Simulation summary

When intermetallic PtNi2 (#164) is calculated with GGA-PBE, the density of states within about 0.2 eV of the Fermi energy is 1.521 states/eV per atom, the ⟨vF⟩ is 2.904 10⁵ m/s, the spin polarization ratio near the Fermi energy is -74.11 % and the max. atomic spin moment ms is 0.759 μ_B. When Ba2Mg2FeF10 (barium magnesium iron fluoride) (#12) is calculated with r²SCAN, the net spin moment is 0.27 μB per atom. When intermetallic MnPtAgPb (#216) is calculated with PW91, the net spin moment is 1.07 μB per atom. We ran GGA-PBE on Mg2Zn2S3Te (#156) and found that its formation energy per atom is -0.90 eV atom⁻¹. We ran HSE06@PBE on CaZrO3 (calcium zirconium oxide) (#156) (-1% biaxial strain in the (0001) plane) and found that its computed VBM–CBM gap is 5.55 eV. When MgZnO2 (magnesium zinc oxide) (#31) (+1.6% biaxial strain in the (001) plane) is calculated with GGA-PBE, the strain energy per atom is 3.704 meV per atom and the average in-plane stress (σxx + σyy)/2 (tensile > 0) is 3.033 GPa. We ran SCAN on S (P3221) (at 4.5 GPa) and found that its directional harmonic mean hole mass ⟨1/mh*⟩⁻¹ is 0.441 m₀. We ran PET-OMat-S (machine-learned potential) on B2 NiMn (#221) (at 5 GPa) and found that its average volume per atom is 12.0 Å³ per atom. As measured, NiMn (Pm-3m) at ambient pressure has a volume of 13.23 Å³/atom (diffraction). When alpha-Si3N4 is calculated with PBE+D3(BJ), the computed VBM–CBM gap is 4.69 eV. In experiments on Si3N4 (P31c), the optical gap is 5.6 eV (powder, diffuse reflectance edge). We ran GGA-PBE on MoMnCo21B6 (molybdenum manganese cobalt boride) (#216) and found that its net spin moment is 0.78 μB per atom. We ran GGA-PBE on InGaN2 (indium gallium nitride) (#8) (-1.6% uniaxial strain along [100]) and found that its computed VBM–CBM gap is 0.34 eV. In the lab, In0.5Ga0.5N (alloy, wurtzite, P63mc) shows a band gap of 1.75 eV (film, 295 K, optical absorption). When GePSe3 (C2/m) is calculated with rev-vdW-DF2, the volumetric mass density is 4.439 g/cm³, the mean nearest-neighbour (NN) spacing is 2.352 Å, the lattice parameter a is 6.593 Å, the lattice parameter b is 11.46 Å, the c-axis length is 7.064 Å and the β angle of the conventional unit cell is 107.2 degrees. In experiments on GePSe3 (amorphous), the density is 3.9 g/cm³ (glass).